Calculations on ThCr2Si2-type Rh2BaAs2 with PBE yield a D(E) averaged from about 0.2 eV below to about 0.2 eV above EF of 0.639 states/eV per atom.
With PBEsol, we obtain for Ta2AgLiO6 in R32 a formation energy from the elements of -2.4 eV atom⁻¹.
Calculations on TiS in P-6m2 with GFN1-xTB (tight binding) yield a D(E) averaged from about 0.4 eV below to about 0.4 eV above EF of 2.367 states/eV per atom.
With PBEsol, we obtain for Vac_O^× (site 2 of 9) in YLa5O9 in P3m1 (45 atoms per supercell, pure elements as reference) a defect formation enthalpy ΔHf of 6.5 eV.
With PBEsol, we obtain for a neutral Te-on-Mn antisite in MnZnTe2 in R3m (28-atom cell) (remark: not the ground state) a calculated HOMO-LUMO gap of 0.000 eV.
Calculations on the (0001) surface of Y2O3 in R-3c (5.0 Å film) with PBE0@PBE yield an ionization potential (IP) of 4.9 eV.
With PBE, we obtain for Sb_Nb in a sheet of NbTe2 (1 out of 12) a cell parameter a of 3.724 Å, an out-of-plane distance between the outermost atoms of 3.839 Å, a mean distance between the dopant and its 6 nearest neighbours of 3.044 Å and a per-atom area change ΔA/A0 of 1.796 %.
Calculations on an isolated sheet of CdI2-type HfS2 (4L) with LAK yield a calculated band-gap energy of 1.6 eV. Measurements on bulk HfS2 (1T octahedral layered, P-3m1) find a band gap of 1.96 eV.
With HSEsol, we obtain for Mo3TiC2N2 in P3m1 a calculated band-gap energy of 0.0 eV.
Calculations on an Al3Ga2P2As3(100) slab in Imm2 (4.0 Å thick film) with PBEsol yield an ionization potential (IP) of 5.8 eV.
Calculations on the (010) surface of In2AlP2Sb in Imm2 (8.5 Å film) with PBE (remark: doubtful: it includes the strain energy of another functional's geometry) yield an E_surf of 0.5 J/m².
With PBE, we obtain for Ni2Co5Fe7 in Cmmm a volume per atom of 12 A^3/atom.
With r2SCAN, we obtain for an AlMn2As(100) slab in P21 (4.7 Å thick film) a D(E) averaged from about 0.2 eV below to about 0.2 eV above EF of 0.568 states/eV per atom, a spin polarization near EF of -29.04 % and a maximum site-projected spin moment of 3.492 μ_B.
With rev-vdW-DF2, we obtain for an isolated sheet of α-SnSe (2L) an average nearest-neighbor distance of 2.743 Å, an out-of-plane distance between the outermost atoms of 8.723 Å and a mean interlayer spacing ⟨d⟩ of 5.811 Å.
Calculations on Al2LiNaO4 in C2221 with SevenNet-0 (machine-learned potential) yield a shear sound speed (polycrystalline) of 4.019 km s⁻¹ and an elastic Debye temperature θD of 583.1 K.
With PET-MAD-S 1.6 (machine-learned potential), we obtain for In4AlGaAs6 in C222 a G_Hill of 29.97 GPa, an E_VRH of 76.81 GPa, a frequency of the highest optical mode at Γ in the computed cell of 325.5 cm⁻¹ and a mixing enthalpy with respect to I-4m2 In2GaAs3 and I-4m2 In2AlAs3 of 0.970 meV per atom.